formula  space group  case  theory  remark  mean atomic volume [Å³ per atom]  measured
Mn3S4  Fd-3m  -  PET-OMat-S (machine-learned potential)  not the ground state  19  -
TaSi3C4  No. 156  -  GFN1-xTB (tight binding)  -  12  -
Ti2HfCa3O9  No. 164  -  PBEsol  -  12  -
CaRb2H2Cl2  No. 123  -  r²SCAN+rVV10  -  28  -
LaY4N5  R-3m  -1% biaxial strain in the (0001) plane  PET-MAD-S 1.6 (machine-learned potential)  -  15  -
TaTiN2  No. 156  (0001) biaxial strain, ε = +1.6%  r2SCAN  -  13  -
AlCrO3  R3c  -  PBE  -  9  -
layered hexagonal AlN  P63/mmc  -0.75% biaxial strain in the (10-10) plane  rev-vdW-DF2  -  10  unstrained AlN (P63mc): volume 10.43 Å³/atom (diffraction)